Relaxed structures from a DFT study of P on O's site in BaTiO3 (R3m)

They can include metastable forms and reference structures, such as a clean host or a free molecule. Learned potentials proposed many of the starting structures, and made any amorphous part.

A periodic cell (Ba26O77PTi26, charge +4, atomic moments summing to 0.7 μB), relaxed in r2SCAN:
130
Lattice="-2.8399 11.4772 -4.6628 -8.5196 -1.6396 -9.3255 -5.6797 6.5584 9.3255" pbc="T T T"
O -9.978 4.099 -11.515
O -9.981 9.012 -11.535
Ti -11.369 9.674 -10.461
Ba -8.517 8.268 -9.273
O -9.962 5.778 -9.196
O -11.381 8.213 -9.229
O -12.827 10.689 -9.212
O -9.941 10.685 -9.216
O -7.14 10.705 -9.217
O -8.755 3.148 -8.819
Ti -8.513 0.963 -8.389
Ti -11.392 6.512 -8.162
Ti -8.547 11.515 -8.228
P -8.968 2.867 -7.27
Ba -5.695 9.868 -6.973
O -8.538 -0.099 -6.939
O -5.746 4.932 -6.863
O -11.309 4.953 -6.892
O -12.823 7.409 -6.878
Ba -11.399 9.867 -6.945
O -8.548 9.933 -6.862
O -12.788 12.332 -6.852
O -10.002 12.339 -6.853
O -7.49 2.585 -6.812
Ba -8.447 5.454 -6.837
O -9.939 7.537 -6.848
O -7.123 7.565 -6.841
Ti -11.4 13.142 -5.853
Ti -8.552 8.412 -5.826
Ti -11.519 3.428 -5.665
Ti -5.589 3.438 -5.708
O -5.755 1.65 -4.563
O -11.307 1.663 -4.605
O -9.915 4.105 -4.6
O -4.305 4.123 -4.578
Ba -11.381 6.644 -4.627
Ba -5.691 6.633 -4.605
O -5.715 11.443 -4.558
Ba -14.204 11.499 -4.633
Ba -8.569 11.54 -4.601
O -15.608 13.929 -4.551
Ba -8.528 1.585 -4.452
O -7.143 4.148 -4.533
O -8.547 6.574 -4.476
O -4.327 9.027 -4.545
O -12.779 9.069 -4.523
O -9.979 9.107 -4.525
O -7.14 9.084 -4.52
O -11.404 11.487 -4.488
O -12.811 13.965 -4.524
O -9.92 13.982 -4.52
Ti -5.711 9.873 -3.55
Ti -14.203 14.792 -3.568
Ti -8.54 4.955 -3.539
Ti -2.76 5.005 -3.468
Ti -11.397 9.88 -3.523
Ba -14.223 8.235 -2.351
Ba -11.371 3.281 -2.285
Ba -5.736 3.316 -2.281
Ba -8.548 8.231 -2.291
Ba -2.882 8.192 -2.299
Ba -5.755 13.08 -2.268
Ba -11.364 13.151 -2.282
O -4.285 0.852 -2.25
O -2.876 3.248 -2.222
O -8.55 3.26 -2.194
O -12.769 5.735 -2.242
O -9.964 5.723 -2.238
O -7.107 5.761 -2.197
O -4.319 5.76 -2.207
O -11.367 8.17 -2.229
O -5.715 8.18 -2.201
O -9.957 10.701 -2.175
O -7.147 10.698 -2.197
O -4.26 10.658 -2.209
O -14.216 13.115 -2.21
O -8.528 13.121 -2.2
O -12.758 15.616 -2.209
O -12.879 10.652 -2.111
Ti -11.35 6.546 -1.29
Ti -2.994 1.678 -1.212
Ti -5.737 6.585 -1.234
Ti -8.548 11.485 -1.214
Ti -14.188 11.651 -1.177
O -1.468 2.307 0.007
Ba -8.539 4.939 0.031
Ba -2.975 4.957 -0.002
O -12.677 7.334 0.023
Ba -5.717 9.839 0.036
Ba -8.529 14.782 0.027
O -4.274 2.467 0.085
O -11.382 4.882 0.113
O -5.697 4.903 0.146
O -9.914 7.393 0.111
O -7.139 7.414 0.129
O -4.234 7.42 0.137
O -8.555 9.837 0.137
Ba -11.372 9.865 0.069
O -12.825 12.317 0.118
O -9.991 12.332 0.129
O -7.089 12.345 0.122
O -11.366 14.744 0.113
Ti -5.744 3.312 1.14
Ti -8.546 8.203 1.09
Ti -5.692 13.114 1.101
Ti -11.298 13.174 1.13
O -7.093 4.132 2.448
O -4.081 4.141 2.431
Ba -11.322 6.546 2.395
Ba -5.726 6.598 2.367
Ba -8.519 11.487 2.364
O -5.7 11.474 2.442
O -9.942 13.931 2.426
O -7.137 13.953 2.431
O -8.529 16.336 2.429
O -8.537 6.554 2.456
O -10.119 9.05 2.457
O -7.111 9.062 2.467
Ti -8.526 4.956 3.449
Ti -5.705 9.864 3.422
Ti -8.509 14.735 3.419
Ba -8.545 17.814 4.626
O -4.26 5.767 4.731
Ba -8.558 8.238 4.68
O -7.08 5.766 4.763
O -5.699 8.195 4.786
O -7.156 10.695 4.798
O -8.538 13.091 4.788
Ti -5.829 6.67 5.855
O -7.115 7.364 7.051

A periodic cell (Ba26O77PTi26, charge +7), relaxed in r2SCAN with forces of up to 0.13 eV/Å left:
130
Lattice="-2.8399 11.4772 -4.6628 -8.5196 -1.6396 -9.3255 -5.6797 6.5584 9.3255" pbc="T T T"
O -9.911 4.143 -11.582
O -9.932 9.127 -11.554
Ti -11.342 9.668 -10.277
Ba -8.503 8.186 -9.274
O -8.566 3.257 -9.213
O -10.017 5.757 -9.179
O -11.354 8.175 -9.238
O -12.739 10.617 -9.166
O -9.92 10.648 -9.226
O -7.086 10.618 -9.189
Ti -8.458 1.675 -8.354
Ti -11.319 6.564 -8.159
Ti -8.481 11.511 -7.991
Ba -8.465 4.969 -6.972
O -7.08 2.496 -6.896
O -5.68 4.902 -6.901
O -11.603 5.026 -6.928
O -9.974 7.354 -6.915
O -7.132 7.37 -6.898
Ba -11.328 9.839 -6.882
O -8.499 9.754 -6.877
Ba -5.657 9.783 -6.922
O -12.685 12.363 -6.864
O -9.779 12.251 -6.782
O -9.154 1.003 -6.445
P -10.19 2.018 -5.943
Ti -5.683 3.296 -5.926
Ti -8.486 8.155 -5.865
Ti -11.458 13.133 -5.668
O -9.853 3.373 -5.29
Ba -5.633 6.541 -4.667
O -4.205 4.126 -4.569
O -8.591 6.439 -4.585
Ba -11.363 6.624 -4.608
O -12.749 9.049 -4.553
O -7.085 8.95 -4.576
O -4.26 8.997 -4.555
Ba -8.524 11.416 -4.605
O -5.676 11.364 -4.591
Ba -2.834 11.417 -4.638
Ba -14.198 11.489 -4.634
O -11.358 11.501 -4.553
O -12.762 13.948 -4.552
O -15.547 13.972 -4.557
O -5.575 1.547 -4.489
O -7.093 4.11 -4.519
O -9.975 9.034 -4.542
O -9.954 14.014 -4.458
Ba -8.102 1.618 -4.168
Ti -2.81 4.955 -3.633
Ti -5.674 9.736 -3.599
Ti -11.358 9.809 -3.534
Ti -14.246 14.82 -3.515
Ti -8.281 4.995 -3.347
Ba -14.188 8.217 -2.356
Ba -5.834 12.794 -2.415
Ba -11.33 3.263 -2.29
Ba -5.593 3.308 -2.3
O -9.983 5.703 -2.29
O -7.089 5.787 -2.258
O -4.308 5.788 -2.267
Ba -8.528 8.204 -2.317
Ba -2.818 8.219 -2.344
Ba -11.39 13.094 -2.271
O -4.177 0.763 -2.218
O -2.803 3.193 -2.222
O -8.507 3.331 -2.209
O -12.764 5.762 -2.218
O -11.376 8.178 -2.227
O -5.669 8.202 -2.241
O -7.197 10.613 -2.22
O -12.818 10.698 -2.222
O -9.957 10.677 -2.226
O -4.143 10.765 -2.199
O -14.213 13.127 -2.205
O -8.553 13.124 -2.223
O -12.636 15.57 -2.21
Ti -11.347 6.521 -1.269
Ti -14.193 11.513 -1.276
Ti -2.777 1.634 -1.22
Ti -5.569 6.644 -1.178
Ti -8.585 11.444 -1.234
Ba -2.849 4.993 -0.186
Ba -8.543 4.961 0.046
O -4.293 7.411 0.043
Ba -11.374 9.845 0.003
Ba -5.731 9.816 0.006
O -1.355 2.385 0.105
O -4.23 2.46 0.073
O -11.335 4.894 0.103
O -5.711 4.884 0.074
O -9.958 7.39 0.089
O -7.183 7.427 0.075
O -8.579 9.831 0.091
O -12.764 12.322 0.107
O -9.976 12.298 0.107
O -7.036 12.285 0.126
Ba -8.552 14.644 0.126
O -11.284 14.743 0.05
O -12.811 7.34 0.167
Ti -5.591 3.221 0.991
Ti -8.612 8.233 1.053
Ti -11.366 13.086 1.088
Ti -5.664 12.902 1.208
O -2.386 4.04 2.103
Ba -5.908 6.776 2.256
Ba -8.535 11.462 2.341
Ba -11.348 6.577 2.411
O -9.975 9.02 2.424
O -7.097 9.118 2.444
O -4.324 9.091 2.415
O -5.664 11.516 2.429
O -9.884 13.95 2.439
O -7.056 13.999 2.36
O -8.51 16.382 2.431
O -4.939 4.312 2.538
O -8.516 6.476 2.465
Ti -3.551 5.208 3.299
Ti -8.492 14.738 3.409
Ti -5.691 9.792 3.475
Ti -8.713 5.027 3.678
O -2.714 3.108 4.377
O -7.023 5.704 4.706
O -5.682 8.174 4.74
Ba -8.541 8.256 4.677
O -8.473 13.11 4.722
O -7.096 10.69 4.76
O -4.221 5.764 4.863
Ti -5.789 6.588 5.846
O -7.081 7.349 7.049

A periodic cell (Ba26O77PTi26, charge +6, atomic moments summing to 0.8 μB), relaxed in r2SCAN:
130
Lattice="-2.8399 11.4772 -4.6628 -8.5196 -1.6396 -9.3255 -5.6797 6.5584 9.3255" pbc="T T T"
O -9.942 4.107 -11.503
O -9.956 9.037 -11.542
Ti -11.368 9.832 -10.546
Ba -8.505 8.21 -9.3
O -9.993 5.786 -9.214
O -11.363 8.227 -9.238
O -9.812 10.648 -9.161
O -12.745 10.651 -9.178
O -7.066 10.667 -9.176
O -8.505 3.194 -9.007
Ti -8.586 1.477 -8.274
Ti -11.322 6.663 -8.243
Ti -8.425 11.379 -8.13
Ba -8.512 5.012 -6.953
O -11.443 5.093 -6.994
O -8.434 0.029 -6.853
O -5.734 4.82 -6.872
O -9.921 7.421 -6.896
O -7.117 7.385 -6.854
Ba -11.319 9.831 -6.916
O -8.468 9.826 -6.87
Ba -5.659 9.823 -6.921
O -12.719 12.317 -6.852
O -9.906 12.313 -6.8
O -9.546 2.393 -6.599
Ti -8.498 8.204 -5.845
Ti -11.352 13.14 -5.825
Ti -5.472 3.42 -5.569
P -10.468 2.834 -5.433
O -10.99 1.648 -4.589
O -5.618 1.659 -4.615
O -7.045 4.036 -4.62
O -8.523 6.478 -4.561
Ba -11.345 6.641 -4.583
Ba -5.634 6.628 -4.597
Ba -2.846 11.437 -4.623
Ba -14.158 11.518 -4.611
Ba -8.528 11.479 -4.599
O -15.593 13.968 -4.552
O -9.739 3.864 -4.546
O -4.206 4.152 -4.535
O -12.754 9.044 -4.53
O -9.954 9.031 -4.539
O -7.093 9.022 -4.542
O -4.295 9.052 -4.529
O -11.356 11.459 -4.511
O -5.698 11.462 -4.533
O -12.796 13.972 -4.535
O -9.957 13.958 -4.531
Ba -8.214 1.438 -4.384
Ti -5.689 9.849 -3.559
Ti -14.208 14.788 -3.553
Ti -2.685 5.036 -3.451
Ti -11.349 9.865 -3.541
Ti -8.399 5.019 -3.358
O -9.93 5.71 -2.281
O -7.099 5.729 -2.284
Ba -14.187 8.237 -2.288
Ba -8.517 8.233 -2.289
Ba -2.823 8.249 -2.314
Ba -11.366 13.138 -2.29
Ba -5.737 13.073 -2.264
O -4.225 0.837 -2.224
Ba -11.361 3.293 -2.236
O -8.469 3.262 -2.197
Ba -5.652 3.308 -2.229
O -2.84 3.256 -2.181
O -12.757 5.788 -2.178
O -4.286 5.782 -2.19
O -11.356 8.164 -2.206
O -5.693 8.191 -2.22
O -12.831 10.675 -2.174
O -9.941 10.675 -2.194
O -7.142 10.692 -2.187
O -4.23 10.726 -2.21
O -14.197 13.087 -2.203
O -8.558 13.099 -2.192
O -12.761 15.609 -2.191
Ti -2.941 1.679 -1.172
Ti -11.384 6.574 -1.218
Ti -5.575 6.655 -1.164
Ti -8.558 11.49 -1.225
Ti -14.137 11.563 -1.178
Ba -8.551 4.95 0.043
Ba -2.834 4.954 0.012
Ba -11.389 9.87 0.015
Ba -5.712 9.87 0.026
O -4.296 2.47 0.09
O -1.452 2.451 0.142
O -11.346 4.899 0.111
O -5.731 4.918 0.105
O -9.959 7.414 0.101
O -4.308 7.428 0.073
O -7.209 7.451 0.08
O -8.572 9.869 0.139
O -12.793 12.315 0.124
O -7.013 12.4 0.142
O -11.348 14.727 0.137
Ba -8.562 14.716 0.087
O -12.778 7.392 0.163
O -9.978 12.319 0.15
Ti -5.768 3.313 1.091
Ti -8.651 8.264 1.091
Ti -11.346 13.144 1.143
Ti -5.601 12.958 1.247
Ba -6.024 6.785 2.218
O -4.378 4.044 2.342
O -7.135 4.157 2.443
Ba -11.332 6.504 2.385
O -10.075 9.043 2.413
O -4.331 9.086 2.445
Ba -8.479 11.523 2.382
O -5.661 11.527 2.446
O -7.093 14.014 2.426
O -8.587 6.57 2.466
O -7.118 9.122 2.485
O -9.917 13.935 2.458
O -8.541 16.388 2.459
Ti -3.807 5.479 3.22
Ti -8.483 14.776 3.439
Ti -8.537 4.924 3.455
Ti -5.664 9.801 3.513
Ba -8.514 8.236 4.732
O -7.081 5.796 4.787
O -5.699 8.225 4.773
O -7.108 10.726 4.822
O -8.489 13.119 4.804
O -4.341 5.814 4.891
Ti -5.854 6.644 5.889
O -7.102 7.401 7.113

A periodic cell (Ba12O35PTi12, charge +3), relaxed in r2SCAN with forces of up to 0.44 eV/Å left:
60
Lattice="-5.6797 6.5584 -4.6628 2.8399 8.198 4.6628 5.6797 6.5584 -4.6628" pbc="T T T"
O 2.815 9.839 -6.949
Ba -0.01 9.854 -6.93
O -1.359 12.383 -6.863
O 1.428 12.367 -6.937
O -2.808 9.818 -6.82
Ti -2.82 8.175 -5.808
Ti -0.098 13.046 -5.646
O 4.243 8.997 -4.78
O 2.855 6.52 -4.589
Ba 5.652 6.554 -4.626
O -4.101 8.921 -4.581
O 1.388 9.056 -4.586
Ba -2.826 11.496 -4.617
O 0 11.522 -4.576
Ba 2.799 11.508 -4.626
O 1.445 13.947 -4.564
O 4.263 13.958 -4.606
O 2.833 16.369 -4.55
O -2.811 6.507 -4.546
O -1.363 9.039 -4.54
O -1.403 13.927 -4.545
O 1.42 18.862 -4.54
Ba 0.125 16.341 -4.179
Ti -0.005 9.745 -3.52
Ti 2.878 14.76 -3.544
Ti -2.896 5.078 -3.378
O -1.431 5.776 -2.292
O 1.38 5.794 -2.278
Ba 2.749 8.128 -2.347
O -0.024 8.237 -2.277
Ba -2.894 8.274 -2.253
O 2.963 12.98 -2.257
Ba 0.008 13.118 -2.25
Ba 5.705 13.233 -2.326
O 4.28 15.583 -2.276
O 5.467 8.534 -2.18
O 1.538 10.637 -2.245
O -1.529 10.692 -2.225
O 6.659 10.656 -2.235
O -2.89 13.073 -2.217
O 1.487 15.513 -2.157
O -1.386 15.56 -2.169
P 5.118 10.128 -2.093
Ti -0.009 6.595 -1.258
Ti 5.654 16.428 -1.305
Ti 2.707 11.544 -1.072
Ti -2.723 11.598 -1.057
O -0.005 4.976 -0.11
Ba -0.017 9.859 0
O 1.456 12.276 0.037
Ba 2.867 14.751 -0.004
O 1.457 7.402 0.056
O 2.885 9.784 0.092
O -1.437 12.316 0.068
O 4.326 12.283 0.095
Ti 0.036 3.278 0.502
Ti 2.791 8.222 1.119
Ti 5.682 13.123 1.085
Ba 2.866 11.48 2.188
O 1.397 9.036 2.354

A periodic cell (Ba26O77PTi26, charge +3), relaxed in r2SCAN with forces of up to 0.10 eV/Å left:
130
Lattice="-2.8399 11.4772 -4.6628 -8.5196 -1.6396 -9.3255 -5.6797 6.5584 9.3255" pbc="T T T"
O -10.003 9.155 -11.528
Ti -11.384 9.713 -10.376
O -8.573 3.36 -9.421
Ba -8.52 8.226 -9.283
O -9.982 5.788 -9.216
O -11.367 8.237 -9.238
O -9.924 10.69 -9.167
O -7.114 10.681 -9.211
O -14.182 13.129 -9.179
O -12.814 10.687 -9.149
Ti -8.462 1.668 -8.861
Ti -8.486 11.469 -8.197
Ti -11.351 6.435 -8.134
Ba -5.688 9.842 -6.957
O -7.523 2.411 -6.933
O -11.279 4.876 -6.91
O -5.754 4.864 -6.872
Ba -8.493 5.025 -6.947
O -12.81 7.393 -6.885
O -9.921 7.413 -6.875
O -7.13 7.394 -6.88
Ba -11.353 9.825 -6.914
O -8.505 9.817 -6.875
P -9.051 1.836 -6.757
O -12.751 12.317 -6.771
O -8.708 0.243 -6.742
O -9.93 12.31 -6.738
Ti -8.521 8.226 -5.881
Ti -5.577 3.39 -5.696
Ti -11.351 13.106 -5.727
Ti -11.486 3.308 -5.606
O -4.311 4.11 -4.593
Ba -11.362 6.58 -4.638
Ba -5.684 6.593 -4.617
O -12.742 9.062 -4.571
O -5.677 11.443 -4.557
Ba -2.846 11.437 -4.616
Ba -14.195 11.503 -4.633
Ba -8.515 11.473 -4.612
O -5.708 1.622 -4.526
O -9.915 4.094 -4.547
O -7.132 4.092 -4.531
O -8.517 6.523 -4.548
O -9.953 9.05 -4.545
O -7.074 9.03 -4.54
O -4.285 9.043 -4.533
O -11.343 11.483 -4.488
O -15.601 13.97 -4.53
O -12.795 13.958 -4.478
O -9.894 13.967 -4.481
Ba -8.429 1.611 -4.145
Ti -5.682 9.847 -3.566
Ti -8.533 4.95 -3.526
Ti -2.752 5.028 -3.472
Ti -11.346 9.836 -3.538
Ti -14.195 14.79 -3.545
Ba -14.2 8.222 -2.522
O -2.882 3.248 -2.267
Ba -5.696 3.315 -2.251
O -12.74 5.74 -2.263
O -9.925 5.739 -2.253
O -1.461 5.77 -2.3
O -11.354 8.188 -2.252
Ba -8.516 8.203 -2.306
Ba -2.847 8.227 -2.289
Ba -5.79 13.036 -2.298
Ba -11.337 13.148 -2.262
O -4.246 0.819 -2.243
Ba -11.353 3.277 -2.234
O -7.068 5.764 -2.211
O -4.285 5.757 -2.212
O -5.669 8.184 -2.199
O -12.822 10.721 -2.248
O -9.927 10.673 -2.186
O -7.135 10.673 -2.194
O -4.238 10.732 -2.191
O -8.515 13.1 -2.191
O -14.24 13.156 -2.215
O -12.749 15.622 -2.195
O -8.51 3.26 -2.107
Ti -11.352 6.55 -1.271
Ti -2.951 1.701 -1.218
Ti -5.691 6.59 -1.224
Ti -8.532 11.463 -1.205
Ti -14.114 11.584 -1.224
O -1.407 2.42 -0.124
Ba -8.52 4.941 0.04
Ba -2.889 4.942 0.019
O -12.623 7.291 0.026
Ba -5.69 9.821 0.043
Ba -11.3 9.876 0.049
O -4.241 2.455 0.074
O -11.333 4.886 0.096
O -9.876 7.398 0.094
O -7.108 7.4 0.128
O -4.228 7.395 0.133
O -8.523 9.832 0.134
O -12.798 12.318 0.073
O -9.984 12.317 0.145
O -7.075 12.327 0.135
O -11.368 14.728 0.128
Ba -8.544 14.749 0.059
O -5.657 4.881 0.151
Ti -8.528 8.195 1.098
Ti -5.691 13.082 1.146
Ti -11.34 13.157 1.141
Ti -5.711 3.309 1.167
Ba -11.391 6.589 2.373
Ba -5.691 6.564 2.38
O -7.093 9.044 2.449
Ba -8.527 11.485 2.38
O -5.694 11.471 2.442
O -9.944 13.951 2.447
O -7.071 4.123 2.455
O -4.08 4.091 2.453
O -8.521 6.546 2.456
O -10.081 9.02 2.453
O -7.139 13.963 2.468
O -8.522 16.381 2.45
Ti -8.526 4.953 3.445
Ti -5.696 9.84 3.407
Ti -8.517 14.766 3.449
O -4.237 5.721 4.741
Ba -8.54 8.226 4.677
O -5.678 8.162 4.748
O -7.069 5.745 4.772
O -7.152 10.688 4.758
O -8.553 13.109 4.769
Ti -5.814 6.623 5.869
O -7.097 7.36 7.023

A periodic cell (Ba12O35PTi12, charge +3), relaxed in r2SCAN with forces of up to 0.10 eV/Å left:
60
Lattice="-5.6797 6.5584 -4.6628 2.8399 8.198 4.6628 5.6797 6.5584 -4.6628" pbc="T T T"
Ba -0.061 9.877 -6.993
O 1.367 12.335 -7.012
O -2.811 9.769 -6.931
O 2.78 9.755 -6.896
O -1.387 12.351 -6.921
O 0.066 14.785 -6.908
Ti -0.061 13.222 -5.944
Ba 2.644 11.551 -4.894
O -4.237 8.934 -4.679
Ba -2.733 11.493 -4.726
O -2.845 6.503 -4.599
Ba -0.041 6.54 -4.611
O 2.789 6.556 -4.568
Ba 5.635 6.57 -4.637
O -1.396 9.005 -4.573
O 1.392 8.995 -4.588
O -0.003 11.421 -4.564
O 1.432 13.938 -4.565
O 4.198 13.929 -4.583
Ba 0.014 16.398 -4.593
O 2.819 16.407 -4.622
O 4.086 9.706 -3.74
Ti 2.804 14.866 -3.689
Ti -0.008 9.823 -3.581
Ti -2.954 4.992 -3.542
O 3.427 12.113 -2.472
Ba -2.778 8.184 -2.358
P 4.174 10.652 -2.407
Ba 0.001 13.1 -2.355
Ba -0.047 3.263 -2.252
O -1.432 5.701 -2.26
O 1.365 5.694 -2.252
Ba 2.673 8.036 -2.264
O -4.076 10.684 -2.311
Ba 5.822 13.202 -2.316
O 1.464 15.474 -2.266
O 4.191 15.471 -2.274
O -1.365 15.563 -2.267
O -0.033 8.099 -2.229
O -1.409 10.685 -2.222
O -2.768 13.133 -2.246
O 1.321 10.57 -2.131
Ti 5.465 16.323 -1.282
Ti 0.007 16.368 -1.268
Ti -0.049 6.499 -1.236
Ti -2.721 11.531 -1.221
Ti 2.512 11.266 -0.886
O 0.152 4.918 0.061
O 1.47 7.404 0.149
O 4.247 7.42 0.052
Ba -0.078 9.753 0.056
O -1.436 12.297 0.075
O 1.344 12.346 0.07
O 4.215 12.258 0.111
O 7.037 12.323 0.055
O 2.735 9.81 0.242
Ti 5.606 13.076 1.047
Ti 0.414 3.419 1.121
Ti 2.869 8.118 1.153
O 1.361 9.089 2.578

A periodic cell (Ba12O35PTi12, charge +7), relaxed in HSE06 with forces of up to 0.11 eV/Å left:
60
Lattice="-5.6797 6.5584 -4.6628 2.8399 8.198 4.6628 5.6797 6.5584 -4.6628" pbc="T T T"
O 1.295 12.328 -7.025
Ba -0.001 9.822 -6.915
Ti -2.921 8.258 -5.809
Ti -0.053 12.966 -5.555
Ba 2.752 11.526 -4.871
O 1.297 13.915 -4.743
O 4.217 8.946 -4.647
O 1.335 8.996 -4.61
O -0.086 11.458 -4.645
O -1.486 13.864 -4.59
O 4.202 13.926 -4.588
O 2.922 16.393 -4.593
O -2.947 6.567 -4.54
O 1.373 18.81 -4.528
O -1.515 9.155 -4.399
Ba 0.349 16.295 -4.187
Ti 5.565 9.855 -3.802
Ti -3.083 5.06 -3.572
Ti 0.029 9.652 -3.605
Ti 3.042 14.774 -3.546
Ti 2.963 5.01 -3.305
O 3.29 10.662 -2.583
Ba 2.629 7.968 -2.471
O 2.548 13.258 -2.367
O 1.302 5.674 -2.299
O -1.445 5.77 -2.277
O 4.21 5.82 -2.312
Ba -2.94 8.205 -2.276
O -0.066 8.197 -2.268
Ba 5.662 13.123 -2.32
Ba -0.256 13.387 -2.294
O 4.236 15.502 -2.307
O 5.617 17.934 -2.264
O 2.773 3.34 -2.208
O -3.994 10.744 -2.217
O 0.708 10.887 -2.227
O 1.336 15.708 -2.01
O 5.066 9.303 -1.854
Ti 2.073 11.815 -1.471
Ti -0.106 6.493 -1.332
P 3.991 10.26 -1.296
Ti 5.72 16.422 -1.34
Ti -3.071 11.572 -0.956
O 4.314 11.586 -0.599
O 2.953 9.644 -0.336
Ba -0.038 9.801 0.038
O -1.42 12.312 -0.018
Ba 2.773 14.755 -0.02
Ba 8.427 14.79 -0.04
O -0.118 4.89 0.054
Ba 2.73 4.888 0.051
O 1.419 7.358 0.077
O 1.356 12.353 0.07
O 5.562 14.501 0.075
O 1.276 2.449 0.195
Ti 2.719 7.974 1.116
Ba 2.82 11.446 2.158
O 1.367 9.044 2.302
O 2.797 6.611 2.394
O 4.261 9.167 2.467

A periodic cell (Ba12O35PTi12, charge +6, net moment 1 μB), relaxed in HSE06 with forces of up to 0.11 eV/Å left:
60
Lattice="-5.6797 6.5584 -4.6628 2.8399 8.198 4.6628 5.6797 6.5584 -4.6628" pbc="T T T"
O -1.368 12.278 -7.042
O 1.485 12.264 -6.952
O 2.877 9.743 -6.909
O -2.772 9.79 -6.942
Ba 0.06 9.876 -6.93
O 0.141 14.774 -6.947
Ti 2.747 8.309 -5.862
Ti 0.096 13.305 -5.811
Ba -5.629 6.563 -4.666
O 1.483 8.966 -4.676
Ba 2.875 11.489 -4.712
O -1.295 13.903 -4.723
O 1.493 13.918 -4.664
O 2.968 16.388 -4.669
O 1.526 18.739 -4.738
Ba 0.054 6.648 -4.648
O 4.295 8.949 -4.65
O -4.219 9.029 -4.576
O -1.369 9.024 -4.589
O 0.015 11.423 -4.613
O 4.31 13.937 -4.58
O -2.805 6.525 -4.538
Ba 0.423 16.26 -4.42
Ti 5.672 9.653 -3.751
Ti -0.133 9.954 -3.61
Ti 3.08 14.768 -3.58
Ti 3.053 5.015 -3.437
Ti -2.823 5.143 -3.398
Ba -0.209 13.339 -2.494
Ba 2.833 8.135 -2.369
O 1.331 10.6 -2.359
O 2.827 13.211 -2.381
Ba 0.034 3.272 -2.323
O 1.451 5.688 -2.302
Ba -2.736 8.209 -2.335
O -1.492 10.681 -2.333
O -2.828 13.088 -2.339
Ba 5.755 13.164 -2.319
O 4.324 15.539 -2.333
O -1.341 15.589 -2.276
O -1.37 5.719 -2.232
O 0.047 8.08 -2.229
O 1.43 15.596 -2.199
O 4.635 10.541 -2.055
Ti 1.94 11.989 -1.482
Ti 0.099 6.572 -1.293
Ti 0.066 16.432 -1.266
Ti -2.565 11.562 -0.952
P 3.865 10.901 -0.816
Ba 2.86 4.932 -0.06
O 3.173 9.805 -0.051
O 1.529 7.394 0.024
Ba 0.062 9.774 0.045
O 4.422 12.035 -0.001
O -1.34 12.318 0.025
O 1.359 12.325 0.13
O 5.71 14.584 0.054
O 0.071 4.795 0.253
Ti 2.745 8.059 1.268
O 1.539 8.982 2.252

A periodic cell (Ba12O35PTi12, charge +5), relaxed in HSE06 with forces of up to 0.10 eV/Å left:
60
Lattice="-5.6797 6.5584 -4.6628 2.8399 8.198 4.6628 5.6797 6.5584 -4.6628" pbc="T T T"
O -1.375 12.261 -7.052
O 1.493 12.239 -6.957
O 0.127 14.72 -6.964
O 2.88 9.743 -6.914
O -2.755 9.796 -6.899
Ba 0.049 9.868 -6.94
Ti 2.74 8.302 -5.871
Ti 0.079 13.279 -5.827
Ba -5.631 6.58 -4.662
Ba 0.059 6.632 -4.655
O 1.483 8.956 -4.687
Ba 2.866 11.487 -4.714
O -1.296 13.862 -4.734
O 1.501 13.917 -4.677
O 2.969 16.398 -4.683
O 1.557 18.757 -4.732
O -1.371 9.004 -4.576
O 4.287 8.969 -4.634
O 0.014 11.406 -4.629
O 4.31 13.944 -4.592
O -2.8 6.53 -4.523
O -4.232 9.066 -4.523
Ba 0.387 16.267 -4.43
Ti 5.641 9.694 -3.716
Ti -0.14 9.952 -3.601
Ti 3.061 14.761 -3.602
Ti 3.029 4.997 -3.46
Ti -2.815 5.127 -3.411
Ba -0.224 13.355 -2.501
O 1.305 10.577 -2.378
O 2.818 13.238 -2.405
O 1.447 5.692 -2.303
Ba -2.748 8.204 -2.337
Ba 2.842 8.155 -2.349
O -1.504 10.679 -2.349
O -2.832 13.097 -2.347
Ba 5.741 13.152 -2.311
O 4.327 15.545 -2.34
O -1.368 5.713 -2.23
O 0.04 8.075 -2.232
O -1.339 15.595 -2.217
O 1.432 15.603 -2.188
O 4.718 10.53 -1.999
Ti 1.936 11.985 -1.513
Ti 0.086 6.564 -1.297
Ti 0.076 16.433 -1.249
Ti -2.569 11.581 -0.961
P 3.786 10.958 -0.834
Ba 2.857 4.939 -0.064
O 1.53 7.411 0.023
Ba 0.062 9.784 0.035
O 3.276 9.759 0.004
O -1.328 12.322 0.012
O 5.714 14.589 0.049
O 4.511 11.993 0.053
O 1.366 12.326 0.124
O 0.053 4.824 0.233
Ti 2.742 8.098 1.241
O 1.538 8.993 2.251
Ba 2.896 11.46 2.325
